Crystal, Space group, Case, lab value, Method, Remark, Result
NiAg3In8, C2, -1% uniaxial strain along [001], -, PBEsol, doubtful, D(E) averaged from about 0.4 eV below to about 0.4 eV above EF 0.368 states/eV per atom
WMo₂ReSe₈, P6̄m2, -, -, PBE+D3(BJ), -, D(E) averaged from about 0.4 eV below to about 0.4 eV above EF 0.257 states/eV per atom
Sn₈C₇Ge, P3m1, (0001) plane strained biaxially by +1.6%, -, rev-vdW-DF2, -, D(E) averaged from about 0.4 eV below to about 0.4 eV above EF 0.116 states/eV per atom; avg. in-plane stress (+ = tension) 3.215 GPa
LiLaBi2O7, I-4m2, -, -, PBE, doubtful, D(E) averaged from about 0.4 eV below to about 0.4 eV above EF 0.164 states/eV per atom
TaWMo₂Si₈, I4̄m2, -, -, AM05, -, D(E) averaged from about 0.4 eV below to about 0.4 eV above EF 0.233 states/eV per atom
Ge₄Si₅C₅, Cm, "-3.6% [100] uniaxial strain, lateral dimensions fixed", -, GFN1-xTB (tight binding), -, "D(E) averaged from about 0.4 eV below to about 0.4 eV above EF 0.114 states/eV per atom; elastic strain energy 14.08 meV atom⁻¹; σ (uniaxial, tension positive) -5.884 GPa"
Nb₃VO₈, Cmmm, "ε_[001] = +2.4%, uniaxial", -, PBEsol, -, "D(E) averaged from about 0.4 eV below to about 0.4 eV above EF 0.504 states/eV per atom; spin polarization near the Fermi level 30.37 %; maximum local spin moment 1.920 μB; elastic strain energy 4.283 meV atom⁻¹; σ (uniaxial, tension positive) 5.265 GPa"
Cd₆S₃Se₂Te, P4/mmm, -, -, PBE+D3(BJ), doubtful, D(E) averaged from about 0.4 eV below to about 0.4 eV above EF 0.154 states/eV per atom
CuMnSb, I4̄m2, "ε_[001] = +2%, uniaxial", "unstrained CuMnSb (cubic half-Heusler, F-43m): ordered moment 3.95 μB (for Mn)", PBEsol, -, "D(E) averaged from about 0.4 eV below to about 0.4 eV above EF 0.404 states/eV per atom; maximum local spin moment 3.847 μB; elastic strain energy 1.401 meV atom⁻¹; σ (uniaxial, tension positive) 1.275 GPa"
ScRu₂, P6₃/mmc, -, -, AM05, -, D(E) averaged from about 0.4 eV below to about 0.4 eV above EF 1.028 states/eV per atom
spinel MnTi₂O₄, -, -, -, MS2, -, D(E) averaged from about 0.4 eV below to about 0.4 eV above EF 0.433 states/eV per atom; spin polarization near the Fermi level -86.62 %; maximum local spin moment 4.297 μB
Au₃Ag₄In₅, P3m1, (0001) plane strained biaxially by +1%, -, optB88-vdW, -, D(E) averaged from about 0.4 eV below to about 0.4 eV above EF 0.343 states/eV per atom
WHf₃Se₂Te₆, P3m1, -, -, r2SCAN+rVV10, -, D(E) averaged from about 0.4 eV below to about 0.4 eV above EF 0.280 states/eV per atom
Mo₄S₂Se₃Te₃, Pm, "ε_[100] = +1.5%, uniaxial", -, LDA, -, D(E) averaged from about 0.4 eV below to about 0.4 eV above EF 0.392 states/eV per atom
NiAs-type CrSb, -, "spin-polarized, FM", "CrSb (B8_1 (NiAs type), P63/mmc): ordered moment 2.7 μB (for Cr, given as 2S, below Neel point, neutron diffraction)", PBEsol, -, D(E) averaged from about 0.4 eV below to about 0.4 eV above EF 0.600 states/eV per atom; spin polarization near the Fermi level 27.31 %; maximum local spin moment 2.631 μB
Hf₅TiN₆, P4/mmm, -, -, SCAN, -, D(E) averaged from about 0.4 eV below to about 0.4 eV above EF 0.322 states/eV per atom
TiTaWN₃, Pm, at 4.5 GPa, -, rev-vdW-DF2, -, D(E) averaged from about 0.4 eV below to about 0.4 eV above EF 0.201 states/eV per atom
GeFe₂O₄, Fd3̄m, at 12 GPa, "GeFe2O4 (Fd-3m): ordered moment 3 μB (for Fe, give or take 0.1, in a non-coplanar order with six propagation vectors, by neutron diffraction, on a single crystal)", r²SCAN, -, D(E) averaged from about 0.4 eV below to about 0.4 eV above EF 0.381 states/eV per atom; spin polarization near the Fermi level -99.61 %; maximum local spin moment 3.441 μB
Cu3Si4O12, Im-3, -, -, r2SCAN+rVV10, -, D(E) averaged from about 0.4 eV below to about 0.4 eV above EF 0.239 states/eV per atom; spin polarization near the Fermi level 84.47 %; maximum local spin moment 0.241 μB
Pd3Ni5Ge2Si2, P3m1, -, -, PBEsol, -, D(E) averaged from about 0.4 eV below to about 0.4 eV above EF 0.467 states/eV per atom
Au₃InSn₄, P3̄m1, -, -, r2SCAN+rVV10, -, D(E) averaged from about 0.4 eV below to about 0.4 eV above EF 0.386 states/eV per atom
LaIr₃, R3̄m, -, -, PBEsol, -, D(E) averaged from about 0.4 eV below to about 0.4 eV above EF 0.887 states/eV per atom
Ge₂InGa₃S₈, C222, -, -, PBE, -, D(E) averaged from about 0.4 eV below to about 0.4 eV above EF 0.224 states/eV per atom
NbHf3O8, P2/m, +2% uniaxial strain along [010], -, PBE, doubtful, D(E) averaged from about 0.4 eV below to about 0.4 eV above EF 0.290 states/eV per atom